Calculated properties

At the r2SCAN meta-GGA level, the (100) surface of SrRh2Ga2 (space group P4/nmm) (8.7 Å film) shows a surface energy of 1.22 J/m2.
At the GGA-PBEsol level, a sheet of IrCo3Te8 (space group C2/m) (2 layers) shows a work function of 4.64 eV.
At the GGA-PBEsol level, the MgBe₂Te₃ (010) surface (space group Cc, #9) (thickness t = 12.6 Å) shows an ionization potential of 5.33 eV.
At the GGA-PBEsol level, NiAgCu₂ (space group R-3m, #166) shows an elastic Debye temperature of 348.4 K.
According to r2SCAN meta-GGA, a neutral H interstitial in BaTiF5 (space group C2/c) (42-atom cell) has a net spin moment of the cell of 5 μB and a largest spin moment on one atom of 0.752 μB.
At the HSE06 hybrid DFT level, neutral V_Mn (14-fold site) in Mn₆BGe₂ (space group P-62m, #189) (27 atoms per supercell, pure elements as reference) (remark: doubtful: it includes the strain energy of another functional's geometry) shows a formation energy of 1.37 eV.
At the r2SCAN meta-GGA level, the Ru₂IrCo (11-20) surface (space group P-6m2, #187) (thickness t = 6.7 Å) shows a work function of 4.49 eV.
According to DFT-LDA, a 2D slab of TiSe₂ (space group R-3m, #166) (1L) has a theoretical band gap of 0.00 eV. Experiment gives TiSe2 (normal phase, 2 trilayers, P-3m1) a band gap of 0.05 eV (few layers, film, 2 layers, 300 K, ARPES lineshape fitting).